Simulation summary

* RhCo4Ni2 [R3m], (11-20) surface, 3.8 Å film: DFT-PBE net magnetic moment 1.41 μB/atom
* D03-ordered Fe3Al, (110) surface, 4.0 Å film: DFT-PBEsol mean distance to the nearest neighbour 2.382 Å, distance between the film's outermost nuclei 2.323 Å, shortest distance between two atoms 2.333 Å
* YScInN3 [I4mm]: PET-MAD-S 1.6+D3(BJ) (machine-learned potential) lowest optical phonon at the zone centre (negative if imaginary) 122.8 cm⁻¹
* zircon-type HfSiO4, (110) surface, 9.3 Å film: HSE06@PBE theoretical smallest direct gap 6.320 eV
* Ti2CO [R-3m], neutral interstitial nitrogen, 28-atom cell: DFT-PBEsol largest shift of a host atom 1.850 Å
* open-framework Si (Si24) [Cmcm], (001) surface, 12.7 Å film, hydrogen-capped: hybrid DFT (HSE06) electron affinity 3.59 eV
* Ga2PAs [P3m1], (11-20) surface, 7.8 Å film: PBE0@PBE ionization energy 6.08 eV
* L11 PtCu [R-3m], (10-10) surface, 3.9 Å film: DFT (LDA) density of states within about 0.2 eV of the Fermi level 0.820 states/eV per atom
* InAlP2 [P1]: PBE+D3(BJ) theoretical widest gap near the Fermi level 1.507 eV, theoretical gap between filled and empty levels 1.507 eV; vs measured: Al0.5In0.5P (alloy, F-43m): smallest direct gap 2.61 eV (film, 6e+17 carriers per cm³, p-type cladding layer in laser structure, photoreflectance)
* IrPd2NiGe2 [P4/nmm]: DFT-PBEsol formation energy -0.35 eV/atom
* BaCa3F4Cl4 [I4mm]: DFT-PBE transverse speed of sound in a polycrystal 2.083 km/s, elastic Debye temperature 258.5 K
* SrHg [Pm-3m], (110) surface, 11.4 Å film: DFT-PBE density of states within about 0.2 eV of the Fermi level 0.859 states/eV per atom
* IrV, (110) slab, about 8 Å thick, with Pt for the outermost Ir: DFT-PBEsol net magnetic moment 0.12 μB/atom
* SnPtSe4 [C2/m], 2D sheet, 2 layers: r²SCAN+D3(BJ)-ATM electron affinity 4.87 eV
* pyrite-type ZnSe2 [Pa-3]: PBE0@PBE theoretical band gap 2.37 eV
* Mg2Ag, (001) slab, about 10 Å thick, with Zn for the outermost Mg: DFT-PBEsol mean distance to the nearest neighbour 2.705 Å, height between the outermost atoms 7.907 Å, distance from a replaced site to the nearest atom of the rest of the film 2.616 Å
* Sb4S3SeTe2, 2D sheet: PBEsol+D3 (remark: doubtful) electron affinity 4.50 eV
* TaWMoP3 [P3m1], (11-20) surface, 4.8 Å film: DFT-PBEsol density of states within about 0.2 eV of the Fermi level 0.486 states/eV per atom
* Bi4SbAs3Se6Te6 [Pm]: PBE+D3(BJ) volume 28.1 Å³/atom
* HfPb2Si3N8 [Pm]: DFT-PBE density 6.764 g/cm³, mean distance to the nearest neighbour 1.854 Å, lattice constant a 8.088 Å, lattice constant b 3.197 Å, lattice constant c 8.493 Å, β of the conventional cell 118.1 °
* L12 Ni3Pd: DFT-PBEsol net magnetic moment 0.61 μB/atom; vs measured: Ni0.75Pd0.25 (alloy, Fm-3m): saturation moment per atom 0.59 μB
* Cu2In2S3Se [C2], Br substituting for S (site 1 of 2), 1 in 12: DFT-PBE (remark: doubtful: it includes the strain energy of another functional's geometry) substitution energy 0.81 eV
* LaYO3 [P-3m1], (11-20) surface, 3.8 Å film: DFT (r2SCAN) theoretical band gap 3.23 eV
* Mg2SnZrO6 [I4/m]: MACE-MPA-0 (machine-learned potential) formation energy -2.38 eV/atom